First-principles data

At the PBEsol level, VCrIr3Mn3 [P-6m2, No. 187] (remark: without LO-TO splitting) shows a top zone-centre optical mode of 294 cm^-1.
According to LDA, In6PAs4Sb [P3m1, No. 156] has an atomic volume of 28 Å³ per atom.
According to r²SCAN, Nb4VZn [Amm2] has an electronic density of states near the Fermi level (within about 0.4 eV) of 1.050 states/eV per atom, a highest zone-center phonon frequency of the computed cell of 239.5 cm^-1 and a formation energy referenced to the Cmmm phases of V5Zn and Nb5Zn of 24.73 meV per atom.
According to HSE12s, V3Rh2Pt [P4/mmm, No. 123] has an electronic density of states near the Fermi level (within about 0.2 eV) of 0.712 states/eV per atom.
According to r²SCAN+D3(BJ), Ti3SO5 [P31m, No. 157] has a calculated bandgap energy of 2.4 eV.
At the HSE06 level, CsLiGeF6 [P312, No. 149] shows a cell parameter a of 5.229 Å, a c of 6.513 Å, a mass density of 3.516 g/cm³, an average nearest-neighbor distance of 1.966 Å, a shortest F–X distance (X in the first shell) of 1.806 Å and a distance from fluorine to the furthest atom in its first coordination sphere of 1.806 Å.
According to LDA+U, Li2TeF6 [P-31m, No. 162] (remark: without LO-TO splitting) has a top zone-centre optical mode of 519 cm^-1.
At the SevenNet-l3i5 (machine-learned potential) level, VCu3 [Fm-3m, No. 225] shows a bulk modulus B of 153 GPa.
At the r²SCAN+SOC level, Ag5Sn [R32, No. 155] shows an electronic density of states near the Fermi level (within about 0.4 eV) of 0.267 states/eV per atom.
At the r²SCAN+rVV10 level, ZrSnS4 [P-3m1, No. 164] (superlattice with a 1 + 1 repeat) shows a calculated bandgap energy of 1.2 eV.
At the PET-OMat-S (machine-learned potential) level, Y2PtP [Amm2, No. 38] shows a bulk modulus B of 99 GPa.
At the LDA level, AuAg2In [P4/mmm, No. 123] (remark: without LO-TO splitting) shows a top zone-centre optical mode of 166 cm^-1.
At the PBEsol level, L10 CoPt (ε_[110] = +2.4%, uniaxial) shows a frequency of the lowest Γ-point optical mode (negative values denote imaginary frequencies) of 147.8 cm^-1.
According to SevenNet-l3i5 (machine-learned potential), Mg2HgN2 [C2/m] has a frequency of the lowest Γ-point optical mode (negative values denote imaginary frequencies) of 44.62 cm^-1.
According to r²SCAN+SOC, Li2AuGa [F-43m, No. 216] has an atomic volume of 15 Å³ per atom. Measurements on it find a volume of 14.81 Å³/atom (diffraction).
According to HSE06, Zr3PtCu2Al3 [P-62m, No. 189] has a bulk modulus B of 140 GPa.